First-principles data

We ran DFT-r2SCAN on Y₃Sc₃RhPbSi (P6̄) and found that its density is 5.678 g/cm³, its mean distance to the nearest neighbour is 2.925 Å, its lattice constant a is 7.699 Å, its lattice constant c is 4.215 Å, its mean distance from Si to its 9 nearest neighbours is 3.034 Å and its mean distance from Pb to its 9 nearest neighbours is 3.166 Å. When CsCuF₃ (P4/mbm) is calculated with r²SCAN+D3(BJ), the largest spin moment on one atom is 0.772 μB. When Cs₂UBr₆ (Fm3̄m) is calculated with DFT-PBEsol, the formation energy is -1.70 eV/atom. Experiment gives CuAl0.5Ga0.5Te2 (alloy, I-42d) a band gap of 1.45 eV (nanostructure). When ordered CuAl₀.₅Ga₀.₅Te₂ (C2) is calculated with SCAN, the calculated band gap is 0.84 eV. We ran B3PW91 on In₅AlSb₆ (P4̄m2) and found that its calculated widest gap near the Fermi level is 0.666 eV and its calculated gap between filled and empty levels is 0.666 eV. When the (010) surface of Pd5Te (C2/m) (7.9 Å film) is calculated with DFT-PBEsol, the density of states within about 0.2 eV of the Fermi level is 0.720 states/eV per atom. When the (101̄1) face of Na₃Bi (P3̄c1) (thickness t = 10.3 Å) is calculated with DFT (LDA), the electron affinity is 3.36 eV. We ran PET-OMat-S (machine-learned potential) on the (112̄0) face of PdCu₂Sn₂ (P6̄m2) (thickness t = 6.6 Å) and found that its surface energy is 0.69 J/m2. When substitutional Bi on the Ti site (site 2 of 2) in Ti₃NTe (Cmcm) (1 out of 18) is calculated with optB88-vdW, the density of states within about 0.4 eV of the Fermi level is 0.667 states/eV per atom. When AgCu₅ (Cmmm) is calculated with DFT (LDA), the density of states within about 0.2 eV of the Fermi level is 0.286 states/eV per atom. We ran DFT (LDA) on a (110) slab of YInBi₂ (ca. 9 Å thick, outermost yttrium exchanged for scandium) and found that its work function is 4.17 eV. When the (100) surface of Ga2AlP3 (C2) (5.8 Å film) is calculated with DFT-r2SCAN, the electron affinity is 4.93 eV. We ran r²SCAN+SOC on BaAu₄As₂ (C2/m) and found that its density of states within about 0.2 eV of the Fermi level is 0.239 states/eV per atom. When Mn substituting for Fe in Fe2Pd5 (P-1) (1 in 8) is calculated with DFT-r2SCAN, the lattice constant a is 4.660 Å, the lattice constant b is 6.564 Å, the lattice constant c is 7.107 Å, the mean distance from the doped site to its 12 nearest neighbours is 2.742 Å and the change in volume per atom is 0.484 %. When the (110) face of VRuGa (I4mm) (thickness t = 10.6 Å) is calculated with r²SCAN+SOC, the work function is 4.76 eV. We ran DFT-PBEsol on the (0001) surface of Au3Cu3Ga (P63/m) (9.0 Å film) and found that its density of states within about 0.2 eV of the Fermi level is 0.300 states/eV per atom. When the (010) face of CsRbTlSb (Imm2) (thickness t = 9.3 Å) is calculated with DFT-PBEsol, the electron affinity is 2.18 eV. When the (112̄0) face of Ti₆GaC (R3̄) (thickness t = 7.7 Å) is calculated with DFT (LDA), the density of states within about 0.2 eV of the Fermi level is 1.360 states/eV per atom. When substitutional Ir on the Si site in reidite (ZrSiO₄) (I4₁/a) (12.5% Ir doping) is calculated with DD-r²SCANH, the calculated gap between filled and empty levels is 2.594 eV, the net spin moment of the cell is 1 μB and the largest spin moment on one atom is 0.700 μB. We ran PET-MAD-S 1.6 (machine-learned potential) on a neutral Ti antisite on the Pt site in TiPtS₃Se (Cm) (36-site supercell, all Δμ = 0 relative to the elemental phases) (remark: doubtful: it includes the strain energy of another functional's geometry) and found that its formation energy is -3.09 eV. When Fe substituting for Co (site 1 of 3) in TiRu2IrCo4 (C2/m) (1 in 16) is calculated with DFT-r2SCAN, the spin polarisation near the Fermi level is -28.28 % and the largest spin moment on one atom is 2.728 μB. We ran PET-MAD-S 1.6 (machine-learned potential) on S substituting for As (site 3 of 4) in Ga6Al2As7Sb (Pmm2) (1 in 14) and found that its substitution energy is -0.23 eV. We ran DFT (LDA) on a two-dimensional crystal of YInI₆ (C2) (thickness 1 layer) (remark: doubtful: it includes the strain energy of another functional's geometry) and found that its formation energy is -1.32 eV/atom. When substitutional Cd on the Ga site (site 2 of 2) in Rb₂LiGaF₆ (R3̄m) (1 out of 4) is calculated with DFT-r2SCAN, the net spin moment of the cell is 1 μB and the largest spin moment on one atom is 0.191 μB. We ran vdW-DF-cx on a sheet of TiTe2 (P63mc) (4 layers) and found that its density of states within about 0.2 eV of the Fermi level is 0.506 states/eV per atom. We ran DFT-r2SCAN on the (110) face of RuPtNiAl₃ (P4mm) (thickness t = 8.6 Å) and found that its density of states within about 0.2 eV of the Fermi level is 0.274 states/eV per atom. We ran r²SCAN+SOC on the (100) surface of MoIr4Cu3Al4 (C2) (4.1 Å film) (remark: doubtful: it includes the strain energy of another functional's geometry) and found that its surface energy is 2.39 J/m2. When the (11-20) surface of AcCuF6 (R-3m) (10.7 Å film) is calculated with DFT-r2SCAN, the surface energy is 0.46 J/m2. When Cu₆ZnO₈ (Fm3̄m) is calculated with MACE-MPA-0 (machine-learned potential), the volume is 12.8 Å³/atom. We ran DFT-PBEsol on a neutral missing Mo atom (site 2 of 2) in VMo₂NbS₈ (Cm) (24-atom supercell) (remark: doubtful: the cell, or its vacuum, may be too small for this result) and found that its density of states within about 0.4 eV of the Fermi level is 0.423 states/eV per atom. We ran rev-vdW-DF2 on ordered Sb₂Se₁.₅Te₁.₅ (Cm) and found that its volume is 29.7 Å³/atom. When a neutral Pt antisite on the Fe site (next to 5 Ni and 7 Pt) in Fe₃Pt₄PdNi₄ (Pm) (24-site supercell, all Δμ = 0 relative to the elemental phases) is calculated with DFT-r2SCAN, the formation energy is 0.90 eV.